r²SCAN predicts that AlTa in P21/m has a volume of 16.6 Å³/atom. r²SCAN predicts that Ce4N2S3 in C2/m has a volume of 23.8 Å³/atom. r²SCAN gives Rh3NbTi2 in P4/mmm a volume of 15.0 Å³/atom. r²SCAN+rVV10 predicts that Bi5MnNd3 in P63/mcm has a volume of 28.7 Å³/atom. In experiments on Bi5MnNd3 (P63/mcm), the volume is 28.09 Å³/atom (193 K, diffraction). r²SCAN+rVV10 predicts that In2GeTe in I-42d has a volume of 32.2 Å³/atom. r²SCAN predicts that RhNi3Ca2Si4 in P-4m2 has a volume of 15.2 Å³/atom. r²SCAN+rVV10 predicts that Sr2PtSbN in P4/mmm has a volume of 24.2 Å³/atom. r²SCAN predicts that MgCu6La4S10 in P-1 has a volume of 19.4 Å³/atom. r²SCAN gives Ga2AuCuSe4 in I-42m a volume of 23.1 Å³/atom. r²SCAN+rVV10 predicts that BiCaRbCl6 in P-31c has a volume of 33.1 Å³/atom. r²SCAN predicts that In3AgSc4 in P4/mmm has a volume of 21.8 Å³/atom. r²SCAN gives Al12Ni6Ba in R-3m a volume of 15.6 Å³/atom.